Simulation summary

Q: What does r²SCAN give for ThO (thorium monoxide) (Fm-3m)?
A: The calculated VBM–CBM gap is 0.0 eV.

Q: What does r²SCAN give for TlPSe2S (Immm)?
A: The net spin moment is 0.0 μB/atom.

Q: What does r²SCAN give for NASICON-type rubidium zirconium phosphate?
A: The net spin moment is 0.0 μB/atom.

Q: What does HSE06 give for AgBiF4 (P4/mmm)?
A: The calculated min. direct gap is 3.91 eV.

Task: estimate the r2SCAN, of the electrons alone, at long wavelengths result for InO(OH) (indium oxyhydroxide) (Pmn21).
Answer: n 1.963 and linear birefringence 0.015

Task: estimate the r2SCAN+rVV10 result for Au2P3 (C2/m).
Answer: formation energy -0.1 eV per atom
In experiments on it, the formation enthalpy is -24.1 kcal/mol, or -0.209 eV/atom (single crystal, 298 K).

Task: estimate the r2SCAN+rVV10 result for KNaTi2O5 (Cm).
Answer: formation energy -2.9 eV per atom

Task: estimate the r2SCAN+rVV10 result for BiSeI (bismuth selenoiodide) (Pnma).
Answer: mean atomic volume 33 Å³ per atom
Experimentally, it has a volume of 32.34 Å³/atom (293 K, diffraction).

Q: What does r2SCAN+rVV10 give for RbSnBr3 (R3c)?
A: The static relative permittivity is 18.

Task: estimate the r2SCAN+rVV10 result for wurtzite lithium bromide.
Answer: mean atomic volume 24 Å³ per atom
In the lab, LiBr (Fm-3m) shows a volume of 20.81 Å³/atom (diffraction).

Task: estimate the r2SCAN+rVV10 result for CsF3 (cesium trifluoride) (R-3m) (remark: without LO-TO splitting).
Answer: highest Γ-point phonon frequency 460 1/cm

Q: What does r²SCAN give for NbSbO4 (Pna21)?
A: The formation energy is -2.3 eV per atom.

Q: What does rev-vdW-DF2 give for AsTeCl (C2/m)?
A: The formation energy is -0.4 eV per atom.

Task: estimate the r2SCAN+rVV10 result for TlF (thallium(I) fluoride) (P42/m).
Answer: calculated VBM–CBM gap 2.4 eV

Q: What does optB86b-vdW give for GeTaS2 (P63/mmc)?
A: The density is 6.79 g/cm3 and the electronic DOS g(EF) is 0.35 per eV per atom.

Q: What does r²SCAN give for LiLa2SbO6 (C2/m)?
A: The electronic contribution to the dielectric constant from r2SCAN is 4.22.